Calculated properties

Q: What does GGA-PBEsol give for B2PAs [R3m, #160] (-2.4% biaxial strain in the (10-10) plane)?
A: The static dielectric constant is 9.8.

Q: What does DFT-LDA give for Ga2AlNSb2 [P3m1, #156]?
A: The electronic DOS in a window of about ±0.4 eV centered on the Fermi energy is 0.236 states/eV per atom.

Q: What does DFT-LDA give for CrS2 [C2/m, #12] (on the lattice of TiS2)?
A: The calculated band gap Eg is 0.00 eV.

Task: estimate the r2SCAN meta-GGA result for Rh [R-3m, #166] (at 1.5 GPa).
Answer: volumetric change -0.526 %

Q: What does r2SCAN meta-GGA give for ordered Cd0.6Zn0.4S [I-4m2, #119]?
A: The absorption edge at α = 10 μm⁻¹ is 3.349 eV, the reflectance R at λ = 589 nm is 20.69 %, the refractive index at 589 nm is 2.657, the extinction coefficient at 589 nm is 0.164, the refractive index at 193 nm is 2.526 and the extinction coefficient at 193 nm is 1.845.

Task: estimate the r2SCAN meta-GGA result for LuSc3C3 [Cc].
Answer: a 7.306 Å, b-axis lattice constant 10.30 Å, c lattice constant 6.344 Å, crystal density 5.885 g/cm^3, mean nearest-neighbour distance 2.251 Å and angle between the a and c axes of the conventional cell 125.1 °

Q: What does N12 give for NaIn3P2Te2 [P-4m2, #115] (remark: doubtful: the cell is unstable against strain in DFT)?
A: The arithmetic mean of the Voigt and Reuss shear moduli is 13.78 GPa, the isotropic Young's modulus in the Voigt–Reuss–Hill (VRH) scheme is 37.04 GPa, the C11 is 76.97 GPa, the C12 is 13.47 GPa, the C13 is 28.64 GPa and the C33 is 59.84 GPa.

Q: What does SevenNet-l3i5+D3(BJ) (machine-learned potential) give for MgHg4Zn2Te7 [Imm2, #44]?
A: The enthalpy of formation is -0.28 eV per atom.

Q: What does r2SCAN+rVV10 give for FePt3 [I4/mmm, #139] (-1.5% biaxial strain in the (001) plane)?
A: The electronic DOS in a window of about ±0.2 eV centered on the Fermi energy is 0.809 states/eV per atom, the Fermi-surface average of vF is 3.315 10⁵ m/s, the DOS spin polarization near EF is -20.15 %, the highest spin moment of any atom is 3.464 Bohr magnetons, the orbital moment of the most magnetic element is 0.094 Bohr magnetons and the strain energy per atom is 6.558 meV/atom.
Measurements on unstrained FePt3 (phase not stated) find an ordered moment of 3.3 μB (for Fe).

Task: estimate the r2SCAN meta-GGA result for AlPO4 [P2_1, #4].
Answer: enthalpy of formation -2.92 eV per atom
In experiments on AlPO4 (P3221), the formation enthalpy is -1734 kJ/mol (298.15 K, HF solution calorimetry of Juza et al.).

Task: estimate the HSE06 hybrid DFT result for NaS [Cmce, #64] (+2.25% shear strain between [100] and [010]).
Answer: calculated band gap Eg 2.92 eV

Q: What does PBEsol+SOC give for La3Tl [Pm-3m, #221]?
A: The electronic DOS in a window of about ±0.2 eV centered on the Fermi energy is 1.362 states/eV per atom.

Q: What does GGA-PBEsol give for SnSi2O6 [C222, #21]?
A: The atomic volume is 16.3 Å^3/atom.

Task: estimate the HSE06 hybrid DFT result for CoNiZnO4 [Imma, #74] (on the lattice of CoPdZnO4).
Answer: highest spin moment of any atom 0.963 Bohr magnetons

Task: estimate the GGA-PBEsol result for VWTa2C4 [R-3m, #166].
Answer: enthalpy of formation -0.41 eV per atom

Task: estimate the GGA-PBEsol result for Al2GeS [I-42d, #122].
Answer: K0 66 GPa